Calculated properties

formula & space group & functional & volume [Å³/atom] & lab value \\
\hline
Be1 Os3 W2 & No. 194 & DFT-r2SCAN & 14.0 & - \\
Li2MoNF5 & P-1 & DFT-r2SCAN & 13.0 & - \\
Ca3 Lu1 & No. 221 & DFT-r2SCAN & 39.0 & - \\
O6 Ru1 Se2 & No. 2 & DFT-r2SCAN & 14.4 & - \\
LiFeO2 & Imma & r²SCAN+U & 8.8 & - \\
Al2 Sc3 Si4 Zr1 & No. 38 & DFT-r2SCAN & 17.2 & - \\
wurtzite CdS & No. 186 & r²SCAN+rVV10 & 25.0 & volume = 25.12 Å³/atom (diffraction) \\
Ge1 Pd1 Zr1 & No. 62 & DFT-r2SCAN & 17.1 & - \\
Cr1 F6 K1 Pt1 & No. 216 & DFT-r2SCAN & 15.4 & - \\
Li2MnF5 & C2/c & DFT-PBE & 11.2 & volume = 10.62 Å³/atom (diffraction) \\
olivine CoPO4 & - & r²SCAN+U & 11.2 & - \\
Al1 Na1 O4 V1 & No. 36 & DFT-PBEsol & 9.4 & - \\